| compound | symmetry | method | remark | calculated band-gap energy [eV] | measured |
|---|---|---|---|---|---|
| ferroelectric perovskite cadmium metatitanate | Pna21 | HSE06 | - | 4.03 | CdTiO3 (Pnma): band gap = 2.8 eV (powder, diffuse reflectance) |
| PrY17Ir6O36 (praseodymium yttrium iridium oxide) | P1 | r²SCANh | 4f levels left out | 3.49 | - |
| neodymium pyrosilicate | P21/c | r2SCAN | 4f levels left out | 5.23 | - |
| SbSiTe3 | R-3 | an optimally tuned hybrid with spin-orbit coupling | - | 0.82 | band gap = 0.6 eV (powder, optical absorption edge) |
| Ca8Ti15SiO40 | Cm | r²SCANh | - | 4.05 | - |
| PbSb2O6-type calcium metaantimonate | - | an optimally tuned hybrid with spin-orbit coupling | - | 5.98 | band gap = 3.6 eV (layered structure) |
| KPrTiO4 | P-421m | HSE06 | 4f levels left out | 4.20 | - |
| Gd7LuV8F48 | Fm-3m | r²SCAN+U | - | 1.73 | - |